DFT results

formula	space group	case	theory	result	experiment
tetragonal zircon BiVO$_{4}$	-	+0.75% biaxial strain in the (001) plane	DFT-r2SCAN	volume 14 A^3/atom	unstrained BiVO4 (I41/amd): volume 14.63 Å³/atom (diffraction)
ZnLa$_{2}$N$_{2}$	I4/mmm	-	DFT-r2SCAN	calculated electronic band gap 0.0 eV	-